Simulation summary

MnRuP4 [P2/m]; vdW-DF-cx; theoretical band gap E_g 0.0 eV
D03 Ta3W [Fm-3m]; r²SCAN; theoretical band gap E_g 0.0 eV
HgN2 [C2/m]; HSE; theoretical band gap E_g 1.1 eV
MgLaSn [I4/mmm]; GGA-PBEsol; theoretical band gap E_g 0.0 eV
ZrPdGe [Pnma]; HISS+SOC; theoretical band gap E_g 0.0 eV
Hf5Pd3(1 1 0) [P4/mmm], 11.4 Å thick film; MVS; theoretical band gap E_g 0.0 eV
Ti4CoAg(1 1 0) [P4/mmm], 8.3 Å thick film; HSE; theoretical band gap E_g 0.0 eV
NbOBr2 [P-1], sheet, 1 layer; HSE12s; theoretical band gap E_g 1.9 eV
RbAgHgSe2 [I-4m2]; DFT-LDA; theoretical band gap E_g 0.0 eV
LiBC [P63/mmc]; vdW-DF-cx; theoretical band gap E_g 0.9 eV
NbMoS3Se [Pm], 2D sheet, 2-layer; TM; theoretical band gap E_g 0.0 eV
RuCo6(10-11) [R-3], 4.1 Å thick film; HSE; theoretical band gap E_g 0.0 eV
Rb2MgClBr3(1 0 0) [Immm], 10.0 Å thick film; HSE12+SOC; theoretical band gap E_g 5.0 eV
Ir2CuZn3 [P2/m]; r2SCAN+D3(BJ); theoretical band gap E_g 0.0 eV
Ag4Cu3 [C2/m], (001) surface, 22.6 Å film; HSE; theoretical band gap E_g 0.0 eV
Pu2O2ICl [P4mm]; HSE (remark: doubtful); theoretical band gap E_g 1.6 eV
ZrTiNi4Te6 [Pm]; rev-vdW-DF2; theoretical band gap E_g 0.0 eV
YbZnPb [P63mc], (10-10) surface, 8.1 Å film; HSE; theoretical band gap E_g 0.0 eV
Ti2W3, (0001) film, about 9 Å thick ({111} on the underlying cubic axes), with Ta for the outermost Ti; v2-sregTM; theoretical band gap E_g 0.0 eV
Fe8Al2Si [C2/m]; HSE; theoretical band gap E_g 0.0 eV
CaGa3Al [I4mm]; HSE; theoretical band gap E_g 0.0 eV
ScMo2In4 [I4/mmm]; HISS; theoretical band gap E_g 0.0 eV
RbSbO2(0 0 1) [C2/c], 7.0 Å thick film; BEEF-vdW; theoretical band gap E_g 2.5 eV
Al2B4N5P [R3], 2D sheet, 1-layer-thick film; r2SCAN+D3(BJ); theoretical band gap E_g 2.1 eV
Ca5Pd4Ag(1 1 0) [P4/mmm], 9.9 Å thick film; SG4; theoretical band gap E_g 0.0 eV
scheelite-type LuVO4 [I41/a]; HSE; theoretical band gap E_g 4.3 eV; vs experiment: LuVO4 (I41/amd): band gap 3.76 eV (optical absorption)
SrPdGa4 [Cmcm]; HSE; theoretical band gap E_g 0.0 eV
InAlAs2 [P3m1]; GW (G0W0 from r2SCAN); theoretical band gap E_g 1.5 eV
RhPoAt [C2/m], 2D sheet, 1-layer-thick film; N12-SX; theoretical band gap E_g 1.4 eV
ScHfIrCo(1 1 0) [F-43m], 4.5 Å thick film; HSE; theoretical band gap E_g 0.0 eV
MgMoF6 [C2/m]; GW (G0W0 from r2SCAN); theoretical band gap E_g 3.9 eV
Ba2AuSe [Cmcm], (001) surface, 11.8 Å film; HSE; theoretical band gap E_g 0.0 eV